With GFN1-xTB (tight binding), we obtain for Ti2CN (Cmmm) (+1.2% shear strain between [001] and [100]) a strain energy per atom of 0.560 meV per atom and a shear stress τ of 1.581 GPa.
With MACE-MPA-0 (machine-learned potential), we obtain for HfZr2Ni3Al3 intermetallic (Amm2, No. 38) (biaxially strained by +1.5% in the (001) plane) a strain energy per atom of 4.512 meV per atom and a mean in-plane stress (negative in compression) of 2.950 GPa.
With DFT (PBEsol), we obtain for Ba2TiTaO6 (P4/mmm) a stiffness matrix element C33 of 320.4 GPa and a stiffness matrix element C44 of 104.4 GPa.
Calculations on CO2 (Ima2, No. 46) (biaxially strained by +2% in the (010) plane) with DFT (PBEsol) yield a strain energy per atom of 6.868 meV per atom and a mean in-plane stress (negative in compression) of 6.162 GPa.
With EAM (force field), we obtain for FeAuNi2 intermetallic (R-3m, No. 166) (remark: without LO-TO splitting) a highest optical phonon frequency at Γ of 268 cm-1.
With HSEsol, we obtain for the indium yttrium aluminum nitride In2YAlN4 (Ama2, No. 40) (remark: doubtful: it includes the strain energy of another functional's geometry) an energy per atom referenced to the I-4 atomic arrangement of 15.11 meV per atom.
With DFT (PBE), we obtain for Pb2ZrSnO6 (Pm) (on the lattice of Pb2ZrTiO6) a ⟨dNN⟩ of 2.113 Å and a mean distance d_avg of the 5 nearest atoms from the Sn site of 2.031 Å.
Calculations on the lithium erbium selenide LiErSe2 (R-3m, No. 166) with DFT (LDA) (remark: doubtful) yield a near-Fermi-level density of states (DOS, window half-width ≈ 0.2 eV) of 3.945 states/eV per atom and a spin polarization P close to the Fermi level of -96.14 %.
With DFT (PBEsol), we obtain for Ag3AsO3 (R3c) (-2% biaxial strain in the (0001) plane) a calculated smallest direct gap of 2.091 eV.
With SevenNet-0 (machine-learned potential), we obtain for Pb3GeSn2 (I-4m2, No. 119) (pressurized to 3 GPa) a V/N of 36 A^3/atom.
With DFT (PBEsol), we obtain for ordered Cd0.5Zn0.5In2O4 (F-43m, No. 216) an incompressibility of 145 GPa.
With DFT (LDA), we obtain for the barium hafnium oxide BaHfO2 (R3m, No. 160) (remark: doubtful: it includes the strain energy of another functional's geometry) a formation energy of -2.5 eV per atom.
With DFT (PBEsol), we obtain for the yttrium tantalum oxide YTaO4 (P-4m2, No. 115) a harmonic mean of the directional hole effective masses of 1.335 m₀.
With r²SCAN+rVV10, we obtain for HfSi5C6 (P3m1) a harmonic mean of the directional hole effective masses of 0.746 m₀.
Calculations on the titanium ruthenium oxide TiRuO3 (R3c, No. 161) (pressurized to 7.5 GPa) with PBE+D2 yield an average electron effective mass of 1.22 m₀.
Calculations on Bi5Sb3Se12 (Pm, No. 6) with r²SCAN+rVV10 yield a harmonic mean of the directional hole effective masses of 1.411 m₀.
Calculations on FeGeSi (Ima2, No. 46) with PET-OMat-S (machine-learned potential) yield a GH of 79.85 GPa and an aggregate Young's modulus Y (VRH) of 201.7 GPa.
With SevenNet-0 (machine-learned potential), we obtain for HgBe3S4 (P3m1) an incompressibility of 68 GPa.
With DFT (PBEsol), we obtain for ordered Mg0.5Zn0.5SnO3 (Cm, No. 8) a volumetric mass density of 5.799 g/cc, a ⟨dNN⟩ of 1.997 Å, a unit-cell parameter a of 11.22 Å, a cell length b of 3.204 Å, a unit-cell edge length c of 7.062 Å and a conventional-cell β of 107.3 degrees.
Calculations on AuIn intermetallic (Cmmm, No. 65) with DFT (PBE) yield a maximum distance from Au to its first-shell neighbors of 2.862 Å.
Calculations on alpha-MnS (Fm-3m, No. 225) with DFT (PBE) (remark: not the ground state) yield a unit-cell parameter a of 5.089 Å, a volumetric mass density of 4.385 g/cc, a ⟨dNN⟩ of 2.544 Å, a minimum first-shell coordination distance d_min of Mn of 2.544 Å and a maximum distance from Mn to its first-shell neighbors of 2.544 Å. Experimentally, it has a = 5.22 Å (α, cF8) and a density of 4.04 g/cm³ (293 K).
Calculations on w-AlN (under uniaxial strain of -0.8% in the [0001] direction) with MEAM (force field) (remark: without LO-TO splitting) yield a highest optical phonon frequency at Γ of 803 cm-1. As measured, AlN (F-43m) has a highest zone-centre phonon of 646 cm⁻¹ (film, infrared spectroscopic ellipsometry).
Calculations on ordered In0.75Al0.25P0.5As0.5 (R3m, No. 160) with DFT (PBE) yield a unit-cell parameter a of 4.212 Å, a unit-cell edge length c of 41.29 Å, a volumetric mass density of 4.580 g/cc and a ⟨dNN⟩ of 2.546 Å.
Calculations on NiCuAl2 intermetallic (P4/mmm, No. 123) with DFT (LDA) yield a lowest optical phonon frequency at Γ (imaginary shown as negative) of 155.3 cm-1.
Calculations on GeSi2O6 (C222, No. 21) (uniaxial [100] strain of +2%, laterally clamped) with DFT (PBE) (remark: doubtful) yield a minimum first-shell coordination distance d_min of Ge of 1.766 Å and a maximum distance from Ge to its first-shell neighbors of 1.766 Å.
With DFT (PBE), we obtain for the scandium indium aluminum nitride ScInAlN3 (Cm, No. 8) an average electron effective mass of 0.48 m₀.
Calculations on In2GaSb2As (Imm2) with MACE-MPA-0 (machine-learned potential) (remark: without LO-TO splitting) yield a highest optical phonon frequency at Γ of 204 cm-1.
With DFT (PBEsol), we obtain for SrAl2TiO6 (P4/mmm) a V/N of 10 A^3/atom.
Calculations on ordered Cd0.2Zn0.8S (R3m, No. 160) (uniaxial [0001] strain of +2%, laterally clamped) with DFT (PBEsol) yield a ⟨dNN⟩ of 2.358 Å, a minimum first-shell coordination distance d_min of Zn of 2.336 Å and a maximum distance from Zn to its first-shell neighbors of 2.355 Å.
Calculations on ZrIn3 (Pm-3m) with PET-MAD-S 1.6 (machine-learned potential) yield a GH of 12.48 GPa, an aggregate Young's modulus Y (VRH) of 35.25 GPa, a stiffness matrix element C11 of 71.39 GPa, a stiffness matrix element C12 of 64.95 GPa, a stiffness matrix element C44 of 28.02 GPa and a Voigt-Reuss-Hill Poisson ratio ν_VRH of 0.412.
Calculations on wurtzite CuI (under uniaxial strain of +2% in the [0001] direction) with MS2 yield a strain energy per atom of 2.134 meV per atom and a stress along the uniaxial loading direction (positive for tension) of 1.284 GPa.
Calculations on Mg2PI (P3m1, No. 156) with HSE06@PBE yield a calculated smallest direct gap of 1.991 eV.